First-principles data

With B3LYP, we obtain for SrCrO4 [I41/amd] a calculated VBM–CBM gap of 4.01 eV. When SrCrO4 (monazite-type, P21/c) is measured, the band gap is 2.45 eV (optical absorption).

Calculations on AuLiCuPSe4 [I-4, #82] (+0.5% uniaxial strain along [001]) with HSE06 yield a calculated VBM–CBM gap of 1.40 eV.

Calculations on NiCuAg3 [Cm] (at 8 GPa) with AM05 yield a calculated VBM–CBM gap of 0.00 eV.

With r2SCAN+SOC, we obtain for Al2SbAs [P4/mmm, #123] (+2.4% uniaxial strain along [110], other dimensions held) a calculated VBM–CBM gap of 0.00 eV.

With r2SCAN, we obtain for AuRh3 [P-6m2, #187] (on the lattice of IrRh3) a calculated VBM–CBM gap of 0.00 eV.

With HSE06, we obtain for TaSn [Cmmm, #65] a calculated VBM–CBM gap of 0.00 eV.

With HSE06, we obtain for cristobalite-type BPO4 [I-4, #82] (at 12 GPa) a calculated VBM–CBM gap of 10.12 eV.

With r2SCAN, we obtain for BeCd2Se3 [Cc, #9] a calculated VBM–CBM gap of 1.78 eV.

Calculations on TiNb3 [P4/mmm, #123] with HSE06 yield a calculated VBM–CBM gap of 0.00 eV.

Calculations on GaAlAsSb [Pmm2, #25] (at 1.5 GPa) with HSE06 yield a calculated VBM–CBM gap of 0.88 eV.

Calculations on CaTiO3 [R-3, #148] (on the lattice of CaZrO3) with MS-PBEl yield a calculated VBM–CBM gap of 3.64 eV. Experimentally, unstrained CaTiO3 (Pnma) has a band gap of 3.5 eV (powder).

With HSE06, we obtain for Cu3VS3Se [R3m, #160] (+1.5% uniaxial strain along [11-20], other dimensions held) a calculated VBM–CBM gap of 1.91 eV.